DFT results

With HSEsol, we obtain for Sr2Cr3As2O2 (space group I-4m2) (-3% biaxial strain in the (001) plane, other dimensions held) an electronic density of states near the Fermi level (within about 0.2 eV) of 0.209 states/eV per atom, a spin polarisation of the electronic states near the Fermi level of 12.86 %, a largest local spin magnetic moment μ_spin of 3.503 μ_B, an E_strained − E_unstrained of 26.21 meV atom⁻¹ and an avg. in-plane stress (+ = tension) of -9.235 GPa. In experiments on unstrained Sr2Cr3As2O2 (I4/mmm), the ordered moment is 3.1 μB (for Cr, 4 K, neutron powder diffraction).
Calculations on PdZrHg (space group No. 129) with rMS-RPBEl yield an electronic density of states near the Fermi level (within about 0.2 eV) of 0.540 states/eV per atom.
Calculations on In3TeIS (space group No. 156) with rev-vdW-DF2 yield an electronic density of states near the Fermi level (within about 0.2 eV) of 0.235 states/eV per atom.
Calculations on InFe2Ge (space group No. 225) with GGA-PBEsol (remark: not the ground state) yield an electronic density of states near the Fermi level (within about 0.2 eV) of 1.409 states/eV per atom, an average vF of 2.443 10⁵ m/s, a spin polarisation of the electronic states near the Fermi level of -53.91 % and a largest local spin magnetic moment μ_spin of 1.621 μ_B.